DFT results

formula; symmetry; case; functional; remark; result; expt.
anti-K2NiF4-type Ca4Sb2O; -; lattice fixed to that of Ca4Bi2O; PBEsol; -; compression modulus 45 GPa; -
scandium aluminum indium nitride Sc8AlInN10; P2/m; -; LDA; -; "min. In–1NN distance 2.233 Å; d_max from In to its first coordination shell 2.253 Å"; -
hafnium zirconium selenide HfZrSe4; P-3m1; [1-100]–[11-20] shear strain: +3.6%; optB88-vdW; -; calculated E_g (direct) 0.887 eV; -
indium gallium aluminum nitride InGaAl6N8; C2/m; -; MACE-MPA-0 (machine-learned potential); -; E_form -0.8 eV per atom; -
TaWN2; P3m1; +0.8% biaxial strain in the (0001) plane; PBE; -; "cell parameter a 3.077 Å; c 12.38 Å; volumetric mass density 12.85 g/cc; ⟨d_NN⟩ 1.978 Å; min. W–1NN distance 1.963 Å; d_max from W to its first coordination shell 2.106 Å"; -
TlIn; R-3m; -; PBEsol; -; average volume per atom 27 Å3/atom; -
Pb5C4Ge; R3m; -; vdW-DF-C09; doubtful: it includes the strain energy of another functional's geometry; E_form 1.3 eV per atom; -
titanium niobium nitride TiNbN2; P4/mmm; -; r2SCAN; doubtful: it includes the strain energy of another functional's geometry; E_form -1.5 eV per atom; -
HfGeSi2O8; C2/m; -; PBE; -; E_form -2.4 eV per atom; -
tin cadmium oxide Sn3CdO4; Cm; lattice fixed to that of Sn3GeO4; rev-vdW-DF2; -; "⟨d_NN⟩ 2.180 Å; mean Cd-site bond distance (CN = 2) 2.297 Å"; -
HfSiC2; P6_3mc; -; WC; -; directional harmonic mean hole mass ⟨1/m_h*⟩⁻¹ 0.382 m_0; -
AlBN2; Amm2; at 3 GPa; optB88-vdW; -; calculated E_g (direct) 3.411 eV; -
manganese sulfide MnS2; Pa-3; -1.5% uniaxial deformation along [111]; HSE06; -; largest on-site spin moment 1.126 Bohr magnetons; unstrained MnS2 (pyrite, Pa-3): ordered moment 5 μB (for Mn)
RuCu2Al6; Cmcm; -; r2SCAN; doubtful: it includes the strain energy of another functional's geometry; E − E(I4/mmm ordering) -2.753 meV atom⁻¹; -
BaBiO3; Pm-3m; -; revTPSS; -; E_form -1.9 eV per atom; -
CuPdSn; I4/mmm; -; PBE; -; E_form -0.3 eV per atom; -
GaN; P63/mmc; -; PBE; -; lowest Γ-point phonon frequency excluding acoustic modes (imaginary reported as negative) -354.6 1/cm; -
K2Hg3Ge2Te8; C2; -; PBE; -; E_form -0.3 eV per atom; -
titanium niobium tantalum carbide Ti2NbTa2C5; R3m; -0.75% uniaxial deformation along [0001]; PBEsol; -; calculated band gap 0.0 eV; -
sodium arsenide NaAs; P2_12_12_1; at 1 GPa; PBE0@PBE; doubtful: the cell may not be fully relaxed; calculated E_g (direct) 1.819 eV; -
zirconium oxide ZrO2; Pca2_1; -; PBEsol; -; average volume per atom 11 Å3/atom; volume 11.28 Å³/atom (diffraction)
ZnSiSb2; P3m1; +1.2% uniaxial deformation along [0001]; PBE; -; average transverse strain -0.222 %; -
ZrTiGe2Si2; P2; under biaxial strain of +0.5% in the (001) plane; r2SCAN; -; "d_max from Zr to its first coordination shell 3.379 Å; strain perpendicular to the (001) plane -0.193 %"; -
GaAlPSb; Pmm2; lattice fixed to that of GaAlAsSb; PET-OMAD-S (machine-learned potential); -; compression modulus 47 GPa; -
rock-salt AgCl; Fm-3m; +1.5% biaxial strain in the (110) plane; PBEsol; -; "lowest Γ-point phonon frequency excluding acoustic modes (imaginary reported as negative) 96.03 1/cm; direction-averaged optical dielectric constant 5.448; n_avg (long-wavelength limit, mean over directions) 2.334"; "unstrained AgCl (Fm-3m): electronic permittivity 4 (square of refractive index); unstrained AgCl (chlorargyrite, Fm-3m): refractive index 2.071 (at 589 nm)"
GeSb2S4; R3m; -; optB88-vdW; -; average volume per atom 24 Å3/atom; -
yttrium scandium indium nitride Y2Sc4InN7; R3m; -; PBEsol; doubtful: the gap is so narrow that the bands may be inverted; electron band mass 0.30 m_0; -
LiFeP2O7; P21; -3% uniaxial strain along [001], other dimensions held; PBE; "not the ground state; doubtful"; directional harmonic mean hole mass ⟨1/m_h*⟩⁻¹ 1.666 m_0; -
lead zirconium titanium oxide Pb2ZrTiO6; I4/m; -; mBJ; -; calculated band gap 2.7 eV; -
MoSTe; R3m; -; PBE+D3(BJ); -; calculated E_g (direct) 1.514 eV; -
8H-ZnS; -; -; HSE06@PBE; -; calculated E_g (direct) 3.421 eV; band gap 3.83 eV (8H)
ReSTe; R3m; -; r2SCAN+D3(BJ); -; E_form -0.1 eV per atom; -